DFT results

At the DFT (PBEsol) level, Hg₂AsI in R3m shows an atomic volume of 33.4 Å³/atom.

According to MACE-MPA-0+D3(BJ) (machine-learned potential), SnSeS in P3m1 has an atomic volume of 24.0 Å³/atom.

According to DFT (PBEsol), Ga₂NP in Pmn2₁ has an atomic volume of 15.3 Å³/atom.

At the AM05 level, Ti₂SiGe in Immm shows an atomic volume of 14.8 Å³/atom.

At the TPSS level, SiC₃ in P4̄m2 (under biaxial strain of +4.5% in the (001) plane) shows an atomic volume of 8.6 Å³/atom.

At the PET-OMAD-S (machine-learned potential) level, Ti in P6/mmm shows an atomic volume of 16.5 Å³/atom. Experimentally, Ti (P63/mmc) has a volume of 17.64 Å³/atom (diffraction).

According to DFT (r2SCAN), ScTaNi2Ga2 in Pmc21 has an atomic volume of 14.8 Å³/atom.

At the DFT (PBE) level, CoTiO3 in R-3 (+1.5% biaxial strain in the (10-10) plane) shows an atomic volume of 10.5 Å³/atom. Experimentally, unstrained CoTiO3 (R-3) has a volume of 10.27 Å³/atom (diffraction).